When Ta3ZrNb2N3 (Cm) is calculated with TPSS, the electronic density of states near the Fermi level (within about 0.4 eV) is 0.338 states/eV per atom. We ran PBE+D3 on the (11-20) surface of MgCdZnTe3 (P3m1) (6.8 Å film) (remark: doubtful: it includes the strain energy of another functional's geometry) and found that its surface energy per unit area is 0.40 J/m². When a neutral missing Sb atom (next to 6 Te) in a sheet of Sb2SeTe2 (35-atom supercell) is calculated with r²SCAN (remark: doubtful), the E_vac − EF is 5.58 eV. We ran PET-MAD-S 1.6 (machine-learned potential) on PbSn4 (I-4m2) and found that its V/N is 36.8 Å³ per atom. Measurements on MnZrF6 (Fm-3m) find a = 8.162 Å (ordered ReO3 type, cubic, 298 K). When cubic MnZrF6 (Fm-3m) is calculated with PBEsol, the a is 8.211 Å. When the (11-20) surface of AgTaO3 (R-3c) (8.2 Å film) is calculated with PET-OMat-S (machine-learned potential), the surface energy per unit area is 0.87 J/m². We ran PBE+D3(BJ) on WSSe (Imm2) and found that its a is 3.217 Å, its lattice constant b is 25.04 Å, its unit-cell edge length c is 5.560 Å, its mass per unit volume is 8.744 g cm⁻³, its mean nearest-neighbour (NN) spacing is 2.447 Å and its average spacing between neighboring layers is 6.261 Å. We ran PBE+D3(BJ) on MgPb3I8 (P2/m) and found that its V/N is 39.8 Å³ per atom. We ran MACE-MPA-0 (machine-learned potential) on LuThAl6 (P-6m2) and found that its V/N is 20.3 Å³ per atom. We ran PET-OMat-S (machine-learned potential) on Ti2VMoSi8 (C222) and found that its V/N is 13.6 Å³ per atom. When a two-dimensional structure of α-PtO2 (P-3m1) (4 layers thick) is calculated with GLLB-SC, the conduction-band effective mass is 1.10 m_e. We ran PBEsol on ordered Ge0.5Si0.5O2(001) (P2_1/c) (9.4-Å-thick slab) and found that its mean nearest-neighbour (NN) spacing is 1.732 Å, its vertical distance between the film's topmost and bottommost nuclei is 8.797 Å and its minimum distance between any two atoms is 1.639 Å. When ordered InSe0.5S0.5 (Pmn2_1) is calculated with PET-OMat-S (machine-learned potential), the minimum optical phonon frequency ω_min at the Γ point (imaginary modes negative) is 35.30 cm⁻¹. When CdSe (P63mc) is measured, the electron affinity is 4.95 eV (approximate value). When cubic CdSe(110) (F-43m) (6.6-Å-thick slab) is calculated with revPBE, the electron affinity (EA) is 4.04 eV. Experimentally, WO3 (P4/nmm) has a volume of 13.83 Å³/atom (diffraction). When WO3 (P4/nmm) is calculated with r²SCAN, the V/N is 14.0 Å³ per atom. We ran LDA on a neutral Sc-on-Ru antisite in ScRuP (P-62m) (27-atom cell) and found that its electronic density of states near the Fermi level (within about 0.4 eV) is 0.422 states/eV per atom.